First-principles data

In the lab, Ge2SeTe (alloy, R3m) shows a bulk modulus of 43 GPa (synchrotron powder XRD in a diamond anvil cell). MACE-MPA-0 (machine-learned potential) gives Ge₂SeTe in #123 a bulk modulus B0 of 56 GPa.
PBE gives a two-dimensional structure of BSb an electron affinity (EA) of 4.2 eV.